GGA-PBEsol run on B2 CoGa (Pm-3m, #221) finished: DOS within ~0.2 eV of E_F = 0.700 states/eV per atom, mean Fermi speed = 2.651 10⁵ m/s
GGA-PBEsol run on Hg2CdSeTe2 (I-4m2) finished: V/N = 32.6 Å³ per atom
r²SCAN run on Nb3CP2 (P-3m1, #164) finished: DOS within ~0.2 eV of E_F = 0.497 states/eV per atom
GGA-PBEsol run on Ag2Ga2SeS3 (P1) finished: maximum distance from Ga to its first-shell neighbors = 2.564 Å
LDA run on CuPt-ordered InAlP2 (R3m), at 2 GPa finished: calculated smallest direct gap = 1.574 eV; vs experiment: Al0.5In0.5P (alloy, F-43m): smallest direct gap 2.69 eV (film, 5 K)
GGA-PBEsol run on PdNi3Si4 (Pm, #6), +3% biaxial strain in the (001) plane finished: lattice parameter a = 5.406 Å, length of lattice vector b = 3.451 Å, c lattice constant = 5.526 Å, ρ = 6.360 g/cm³, average nearest-neighbor distance ⟨d_NN⟩ = 2.311 Å, minimum distance from Ni to its nearest neighbors = 2.257 Å
SevenNet-0 (machine-learned potential) run on Ni3ZnO4 (Pm-3n, #223) finished: V/N = 10.3 Å³ per atom
GGA-PBE run on TbNdNi2As2 (P63/mmc, #194) finished: V/N = 19.1 Å³ per atom
PET-OMat-S (machine-learned potential) run on Ta2MoCN2 (P-6m2) finished: bulk modulus B = 328 GPa
r²SCAN run on Sc2Hf2O5Se2 (I4/mmm), at 4 GPa finished: lattice parameter a = 3.805 Å, c lattice constant = 23.62 Å, ρ = 6.651 g/cm³, average nearest-neighbor distance ⟨d_NN⟩ = 2.204 Å, mean distance between the scandium site and the 4 closest atoms = 2.377 Å
PBEsol+SOC run on Cd3S2Se (P-3m1, #164), +1.5% biaxial strain in the (10-10) plane finished: calculated E_gap = 0.00 eV
non-SCC DFTB (tight binding) run on SiC (P63/mmc) finished: V/N = 11.5 Å³ per atom; vs experiment: SiC (R3m): volume 10.35 Å³/atom (diffraction)